DFT results

When a (116)-oriented surface of tetragonal Ga₂Zr in #141 is calculated with r²SCAN, the work function is 4.26 eV.
When the (100) surface of CaIr2Si2 in Pnma is calculated with r²SCAN, the work function is 3.13 eV.
When the (211) surface of L12 TiPt3 in Pm-3m is calculated with r²SCAN, the work function is 4.95 eV. In the lab, TiPt3 (Pm-3m) shows a work function of 5.02 eV (single crystal, (111) face, ultraviolet photoelectron spectroscopy).
We ran r²SCAN on a (101̄2)-oriented surface of hexagonal MoZr₂C₃ in #194 and found that its work function is 4.13 eV.
We ran r²SCAN on a (301)-oriented surface of orthorhombic Ni₂Zr₃Si₃ in #62 (treated as non-magnetic) and found that its work function is 3.61 eV.
We ran r²SCAN on a (110)-oriented surface of cubic CuRuY₂ in #225 and found that its work function is 3.33 eV.
We ran r²SCAN on a (0001)-oriented surface of rhombohedral Al₂GeSe in #166 and found that its work function is 5.20 eV.
When a (112)-oriented surface of FeB-type TiB is calculated with r²SCAN, the work function is 3.79 eV.
We ran r²SCAN on a (101̄2)-oriented surface of hexagonal Sc₅Ge₃ in #193 and found that its work function is 3.72 eV.
When a (001)-oriented surface of tetragonal CdPt₂Ti in #139 is calculated with r²SCAN, the work function is 4.25 eV.
When the (221) surface of TaRh2Pt in P4/mmm is calculated with r²SCAN, the work function is 4.64 eV.
We ran r²SCAN on a (001)-oriented surface of tetragonal Sc₇GeN₇ in #123 and found that its work function is 3.97 eV.
When the (0001) surface of CsTiTa2S6 in P63/mcm is calculated with r²SCAN, the work function is 1.42 eV.
We ran r²SCAN on the (100) surface of Nb2CoOsSn2 in I-42d and found that its work function is 3.89 eV.
We ran r²SCAN on a (100)-oriented surface of monoclinic Ru₂Tm₅ in #15 and found that its work function is 2.60 eV.
We ran r²SCAN on a (101)-oriented surface of tetragonal Ga₃Mn in #136 and found that its work function is 4.37 eV.
When a (112̄1)-oriented surface of hexagonal Bi₃Sr₅ in #193 is calculated with r²SCAN+rVV10, the work function is 2.61 eV.
We ran r²SCAN on a (010)-oriented surface of orthorhombic Al₃Cu₄ in #63 and found that its work function is 4.53 eV.
We ran r²SCAN on the (011) surface of Pd2RhSbTe2 in Pnma and found that its work function is 4.79 eV.
We ran r²SCAN on a (011̄8)-oriented surface of rhombohedral Zr₄C₃N in #166 and found that its work function is 3.27 eV.
When a (101̄0)-oriented surface of hexagonal Hf₃B₄N in #194 is calculated with r²SCAN, the work function is 3.47 eV.
When a (112)-oriented surface of tetragonal W₂B in #140 is calculated with r²SCAN, the work function is 4.20 eV.
When a (101)-oriented surface of tetragonal Co₂LuP₂ in #139 is calculated with r²SCAN, the work function is 4.92 eV.
We ran r²SCAN on a (132)-oriented surface of monoclinic TiHf₈ScN₁₂ in #12 and found that its work function is 2.61 eV.
We ran PBEsol on a (211)-oriented surface of cubic PdCaGe₃ in #223 and found that its work function is 3.99 eV.
We ran r²SCAN on a (001)-oriented surface of tetragonal Zr₃P in #86 and found that its work function is 3.75 eV.
We ran r²SCAN on a (211)-oriented surface of cubic ordered RhGa₀.₅Al₀.₅ in #225 and found that its work function is 4.52 eV.
We ran r²SCAN on a (110)-oriented surface of CsCl-type RhY and found that its work function is 3.59 eV.
When the (133) surface of Fe2Pd7 in Fmmm is calculated with r²SCAN, the work function is 4.86 eV.
When a (103)-oriented surface of tetragonal Ga₂Mg₄N in #141 is calculated with r²SCAN, the work function is 3.46 eV.
When a (101̄)-oriented surface of monoclinic NiLa₄S₃ in #13 (treated as non-magnetic) is calculated with r²SCAN, the work function is 2.46 eV.
When a (102)-oriented surface of tetragonal Tl₂PdCs₂ in #139 is calculated with r²SCAN+rVV10, the work function is 2.06 eV.